Calculated properties

[r²SCAN] tetragonal AuRb (space group I41/amd, #141): volume = 36.1 Å³/atom [expt.: AuRb (Pm-3m): volume = 34.64 Å³/atom (diffraction)]
[r²SCAN+rVV10] HgCl2·H2O (space group P21): magnetic moment = 0.00 μB/atom